formula & symmetry & case & functional & remark & result & experiment \\
\hline
infinite-layer SrFeO2 & P4/mmm & - & r2SCAN+U & - & formation energy -2.3 eV per atom & - \\
ZrNb2O5 & #148 & - & r2SCAN & - & mean atomic volume 14 A^3/atom & - \\
GaCrGeS5 & #31 & - & r2SCAN+rVV10 & - & maximum local magnetic moment 2.76 μ_B; magnetic polarization J 0.00 T; energy advantage of parallel spin alignment over the best alternative arrangement -5 meV per magnetic atom & - \\
Fe3GaVO8 & Cm & - & r2SCAN+U & - & mean atomic volume 11 A^3/atom & - \\
AlGeSe & #186 & (10-10) slab & r2SCAN+rVV10 & - & surface energy per unit area 0.8 J/m² & - \\
stannite copper cadmium tin selenide & #121 & - & r2SCAN & - & crystallographic density Dx 5.71 g/cm^3; energy relative to the most stable decomposition products 7 meV per atom; crystal binding energy relative to isolated atoms 3.23 eV per atom; density of states at the Fermi energy 0.00 per eV per atom & density = 5.77 g/cm³ (stannite, 298 K) \\
Li6Ni3Fe5CrO15 & P-1 & - & r2SCAN+U & - & modulus of rigidity 93 GPa; Young's modulus 231 GPa & - \\
Sr7Al6ZrO18 & #148 & - & HSE06 & - & calculated minimum direct energy gap 5.09 eV & - \\
Li2CuVO4 & #121 & - & r2SCAN+U & - & modulus of rigidity 35 GPa; Young's modulus 93 GPa & - \\
Tl3MnO4 & #173 & - & r2SCAN+U+rVV10 & - & formation energy -1.1 eV per atom & - \\
NiAl3O6 & #1 & - & r2SCAN & the magnetic order is undecided & maximum local magnetic moment 0.86 μ_B; magnetic polarization J 0.13 T; energy advantage of parallel spin alignment over the best alternative arrangement 1 meV per magnetic atom & - \\
Ca3CrO4 & #47 & - & HSE06 & - & calculated band gap 2.5 eV & - \\
CrTh2N3 & #71 & (015) slab & r2SCAN & - & surface energy per unit area 1.7 J/m² & - \\
Ti2MoAs5 & P-6m2 & - & r2SCAN+rVV10 & - & crystallographic density Dx 6.10 g/cm^3; energy relative to the most stable decomposition products 193 meV per atom; crystal binding energy relative to isolated atoms 4.37 eV per atom; density of states at the Fermi energy 0.47 per eV per atom & - \\
Ti3O5 & P-1 & - & r2SCAN+U & - & formation energy -3.2 eV per atom & Ti3O5 (C2/m): formation enthalpy = -2445 kJ/mol (298 K) \\
ScZrTaN4 & #91 & no spin & r2SCAN & - & crystallographic density Dx 6.95 g/cm^3; crystal binding energy relative to isolated atoms 6.90 eV per atom & - \\
PdGa2O3 & #12 & - & r2SCAN & - & formation energy -1.7 eV per atom & - \\
Rb3AuO & Pnma & - & r2SCAN & - & bulk modulus B0 14 GPa & - \\
MgMn4AlB4 & Pmmm & - & r2SCAN & - & mean atomic volume 10 A^3/atom & - \\
Mn3RhH & #194 & - & r2SCAN & - & calculated band gap 0.0 eV & - \\
BiVO4 & C2 & - & r2SCAN & - & mean atomic volume 15 A^3/atom & BiVO4 (Pbcn): volume = 13.51 Å³/atom (diffraction) \\
La2FeNiSi2 & #129 & - & r2SCAN & - & formation energy -0.6 eV per atom & - \\
Sr4S3 & #166 & - & r2SCAN & - & formation energy -2.1 eV per atom & - \\
wurtzite LiF & P63mc & - & HSE06 & - & calculated band gap 10.0 eV & LiF (Fm-3m): band gap = 14.2 eV (single crystal, direct) \\
MnFe3F12 & #15 & - & r2SCAN+U & - & mean atomic volume 13 A^3/atom & - \\
Th2TcMn3 & R-3m & double counting: fixed, kelvin: 600 & PBEsol+DMFT at 600 K with a fixed double counting & - & magnetic-ion contribution to the states at the poorer edge of the DMFT gap (0 if there is no gap or a wide band sets it) 0.00 % & - \\
Y12Fe2Ni2CuPb & #71 & - & r2SCAN & - & bulk modulus B0 55 GPa & - \\
Li4NiCu22 & #216 & - & r2SCAN & - & modulus of rigidity 47 GPa; Young's modulus 127 GPa & - \\
SnWO3 & #63 & - & r2SCAN+rVV10 & - & mean atomic volume 16 A^3/atom & - \\
Sb2B9N9HBr3 & C2 & - & r2SCAN+rVV10 & - & total magnetic moment per atom 0.0 μ_B/atom & - \\
MnRhO2(SeO3) & #51 & - & r2SCAN+U+rVV10 & - & formation energy -1.1 eV per atom & - \\
IrCuZn3 & #65 & - & r2SCAN & - & formation energy -0.2 eV per atom & - \\